NiCoSi in P4/nmm / r²SCAN / total magnetic moment per atom 0.28 μB/atom
dimanganese phosphide in P6_3/mmc / RPA@r2SCAN / formation energy per atom -0.19 eV atom⁻¹
BaPtGe2 in R-3m / r2SCAN+rVV10 / formation energy per atom -0.77 eV atom⁻¹
TaW2Re4 in I4mm / r²SCAN / DOS within ~0.2 eV of E_F 0.713 states/eV per atom
TaHfW4 in C2/m / PET-MAD-S 1.6 (machine-learned potential) / mean atomic volume 17.0 Å^3/atom
3R-LaCuO2, (10-10)-plane biaxial strain: +0.8% / PBEsol+D3(BJ)-ATM / calculated lowest direct band-gap energy E_dir 2.404 eV
beta-TaNO, at 5 GPa / HSE / length of lattice vector a 4.935 angstrom / b-axis lattice constant 5.005 angstrom / unit-cell edge length c 5.141 angstrom / mass density 11.19 g/cm^3 / nearest-neighbor distance averaged over all atoms 2.013 angstrom / smallest first-neighbour distance of tantalum 2.000 angstrom; vs observed: TaNO (baddeleyite (monoclinic), P21/c): a = 4.967, b = 5.035, c = 5.183 Å (300 K, powder XRD, on the paper's own axes)
Sn3PbO8 in Pm, (001)-plane biaxial strain: +2% / GGA-PBEsol / total energy per atom referenced to zero strain 5.603 meV atom⁻¹ / direction-averaged in-plane stress σ_ip (positive for tension) 3.763 GPa
C16H6F4N2O2 in P2_1/c, at 4 GPa / r2SCAN+D3(BJ)-ATM (remark: doubtful) / directionally averaged hole effective mass (harmonic mean) 3.059 m_0
Sr2Li2TiSe5 in C2/m / SevenNet-l3i5 (machine-learned potential) / formation energy per atom -1.49 eV atom⁻¹
RuF2I2 in Cmmm / vdW-DF2 / total magnetic moment per atom 0.00 μB/atom
Sc2GeO4 in Fd-3m, at 4 GPa / r²SCAN / mean atomic volume 12.8 Å^3/atom
Ag2Sn2SiGeSe8 in C2, (010)-plane biaxial strain: -2% / GGA-PBEsol / mean atomic volume 27.7 Å^3/atom
Ag3Cu5 in P2/m, -1.5% biaxial strain in the (001) plane / DFT-LDA (remark: doubtful: the k-mesh, or the interpolation on it, may be too coarse) / DOS within ~0.2 eV of E_F 0.294 states/eV per atom
Cd3ZnS3Se in Amm2 / r2SCANh / threshold energy for strong absorption (10 per micrometer) 3.381 eV / 589 nm reflectivity 21.07 % / refractive index at 589 nm 2.696 / Im(ñ) at 589 nm 0.065 / refractive index at 193 nm 2.923 / Im(ñ) at 193 nm 1.465
Sc2RuAu in P4/mmm / r²SCAN / mean atomic volume 17.8 Å^3/atom